First-principles data

According to MACE-MPA-0 (machine-learned potential), Sr2CuAl (R3m, No. 160) has a frequency of the lowest Γ-point optical mode (negative values denote imaginary frequencies) of 74.25 cm^-1.
According to HSE12s, PbV2O6 (P-31m, No. 162) has a calculated E_g of 1.37 eV. In experiments on PbV2O6 (Pnma), the band gap is 2.6 eV.
At the PET-MAD-S 1.6 (machine-learned potential) level, Sr2SeS2 (C2/m) shows a modulus of rigidity (Hill average) of 11.51 GPa, an isotropic Young's modulus in the Voigt–Reuss–Hill (VRH) scheme of 31.93 GPa, a Poisson's ratio ν_H in the Hill approximation of 0.387, a v_L (polycrystal) of 4.023 km/s, a speed of sound (shear waves, polycrystal) of 1.725 km/s and a Debye temperature Θ_D from the average sound velocity of 192.7 K.
At the TM level, CaCu2SiAs (I4mm) shows a formation energy per atom of -0.50 eV per atom.